{"compound": "InGaNSb", "space_group": "P3m1, No. 156", "method": "LDA", "mean atomic volume [A^3/atom]": 20.8}
{"compound": "In₅AlSb₃As₃", "space_group": "P3m1, No. 156", "method": "MACE-MPA-0 (machine-learned potential)", "mean atomic volume [A^3/atom]": 31.8}
{"compound": "C8H6N2O2S4", "space_group": "P-1", "expt.": "volume 12.81 Å³/atom (298 K, diffraction)", "method": "rVV10", "mean atomic volume [A^3/atom]": 12.2}
{"compound": "ordered In₀.₂₅Ga₀.₇₅As₀.₇₅P₀.₂₅", "space_group": "R3m, No. 160", "method": "PBEsol", "mean atomic volume [A^3/atom]": 23.4}